Computed values

| formula | space group | system | method | remark | calculated bandgap [eV] | expt. |
|---|---|---|---|---|---|---|
| gamma-CuI | F-43m | - | vdW-DF3-opt2 | - | 1.10 | band gap 3.12 eV (γ, zincblende, 0 K, direct) |
| lithium yttrium fluoride | I41/a, No. 88 | - | B3LYP | - | 10.41 | band gap 10.3 eV (scheelite, single crystal) |
| GaBr3 | P21/c | - | B3LYP | it relaxed far from the starting structure | 5.26 | - |
| CsCu2I3 | Cmcm, No. 63 | r2SCAN+rVV10 optimized structure | HISS | - | 3.69 | - |
| ScSI | Pmmn, No. 59 | r2SCAN+rVV10 optimized structure | r2SCAN0 | - | 3.55 | - |
| natisite-type Li2TiGeO5 | - | - | DFT-HSE06 | - | 5.61 | - |
| alpha-BaZn2As2 | Pnma, No. 62 | at the r²SCAN equilibrium geometry | DD-r2SCANH with spin-orbit coupling | - | 0.80 | BaZn2As2 (tetragonal ThCr2Si2-type (beta), I4/mmm): band gap 0.23 eV (ceramic, four-probe dc conductivity) |
| wolframite-type zinc tungsten oxide | - | at the r²SCAN equilibrium geometry | B3LYP | - | 4.71 | - |
| chalcopyrite CGSe | - | - | optB86b-vdW | - | 0.00 | band gap 1.68 eV (bulk) |
| Cs5P5Se12 | P-4 | - | B3LYP | - | 2.72 | optical gap 2.17 eV (approximate, absorption edge) |
| alpha-cuprous azide | - | at the r²SCAN equilibrium geometry | CAM-B3LYP | - | 5.13 | band gap 4.17 eV |
| antifluorite dilithium sulfide | Fm-3m, No. 225 | - | r2SCAN+D4 | - | 3.87 | - |
| scheelite-type barium tungsten oxide | I41/a, No. 88 | at the r²SCAN equilibrium geometry | CAM-B3LYP | - | 9.54 | - |
| Na2Zn3(SeO3)4 | C2/c | - | DFT-HSE06 | - | 5.32 | - |
| Mn4Nb2O9 | P-3c1, No. 165 | - | B3LYP | - | 3.85 | - |
| B1 yttrium(III) nitride | - | - | r2SCANh | - | 1.14 | band gap 1.5 eV |